DFT results

DFT-HSE06 run on BeZn2Te3 (Cc) finished: volume = 26.6 Å³ per atom
MACE-MPA-0 (machine-learned potential) run on Gd₆Ga₂CO (Fm-3m) finished: formation energy = -0.98 eV per atom
BLYP run on SnGe4 (R3m) finished: volume = 28.5 Å³ per atom
PET-OMAD-S (machine-learned potential) run on Al₂BiPTe₄ (P2/m) (remark: without LO-TO splitting) finished: highest zone-center phonon frequency = 250 cm⁻¹
DFT-HSE06 run on Pd₃CuSn₂ (P4/mmm) finished: volume = 16.6 Å³ per atom
DFT-r2SCAN run on V₄FeNi (P4/mmm) (remark: doubtful) finished: density = 6.905 g/cm³, mean distance to the nearest neighbour = 2.538 Å, lattice constant a = 2.969 Å, lattice constant c = 8.683 Å, mean distance from the V site to its 14 nearest neighbours = 2.721 Å
HISS run on In2ZrF6 (C2/m), -2% uniaxial strain along [100] finished: calculated smallest direct gap = 3.985 eV
r2SCAN+SOC run on Sr₄Ir₄TlCdSi₂ (I4mm) finished: calculated band gap = 0.00 eV
DFT (LDA) run on InAlTe2 (C2/m) finished: mean electron effective mass = 0.33 electron masses
DFT (LDA) run on Sn₇C (Pmm2) finished: lowest optical phonon at the zone centre (negative if imaginary) = 38.48 cm⁻¹
MS2 run on half-Heusler ZrPtPb finished: volume = 22.1 Å³ per atom
DFT-r2SCAN run on stannite Cu2CdSnSe4 (I-42m), +4.5% uniaxial strain along [001], other dimensions held (remark: without LO-TO splitting) finished: highest zone-center phonon frequency = 214 cm⁻¹
DFT-r2SCAN run on Cd₄ZnSe₅ (R-3m), at the lattice parameters of Mg₄ZnSe₅ finished: calculated band gap = 0.00 eV
SevenNet-l3i5 (machine-learned potential) run on cubic inverse perovskite Sr₃SiO finished: longitudinal speed of sound in a polycrystal = 4.381 km/s, transverse speed of sound in a polycrystal = 2.525 km/s, elastic Debye temperature = 281.2 K
DFT-r2SCAN run on ScNbCo₄ (F-43m) finished: lattice constant a = 6.717 Å, density = 8.187 g/cm³, mean distance to the nearest neighbour = 2.503 Å, shortest distance from Nb to its first shell of neighbours = 2.786 Å, longest distance from Nb to its first shell of neighbours = 2.909 Å
rVV10 run on GaSbSSe₂ (P3m1) (remark: without LO-TO splitting) finished: highest zone-center phonon frequency = 218 cm⁻¹
DFT-PBEsol run on GeV2C2Sn (P3m1) finished: elastic constant C11 = 153.3 GPa, elastic constant C12 = 101.5 GPa, elastic constant C13 = 102.0 GPa, elastic constant C33 = 214.5 GPa, elastic constant C44 = -12.65 GPa
DFT-r2SCAN run on SrCaO₂ (I4₁/amd), uniaxial [110] strain of +1.5% (remark: without LO-TO splitting) finished: highest zone-center phonon frequency = 361 cm⁻¹
PET-OMat-S (machine-learned potential) run on Rb3Bi3Te2SSe3 (Cm) finished: shear modulus (Hill average) = 14.81 GPa, Young's modulus (Hill average) = 37.62 GPa, Poisson's ratio (Hill average) = 0.270, longitudinal speed of sound in a polycrystal = 2.897 km/s, transverse speed of sound in a polycrystal = 1.627 km/s, elastic Debye temperature = 165.1 K
MS1 run on NiAs-type aluminium arsenide finished: volume = 18.1 Å³ per atom [experiment: AlAs (F-43m): volume 22.67 Å³/atom (diffraction)]
DFT-r2SCAN run on ZrNiCu₄ (F-43m), at the lattice parameters of ZrAuCu₄ finished: mean distance to the nearest neighbour = 2.574 Å, mean distance from the Ni site to its 16 nearest neighbours = 2.899 Å
MS2 run on TiIn (P4/mmm) finished: volume = 18.6 Å³ per atom
PET-MAD-S 1.6 (machine-learned potential) run on Ti₃IrPdIn₃ (P-6) finished: elastic constant C44 = 64.16 GPa, Poisson's ratio (Hill average) = 0.300, longitudinal speed of sound in a polycrystal = 4.613 km/s, transverse speed of sound in a polycrystal = 2.463 km/s, elastic Debye temperature = 313.2 K
DFT-PBEsol run on HfTi₃P₂ (I4mm) finished: lowest optical phonon at the zone centre (negative if imaginary) = 135.0 cm⁻¹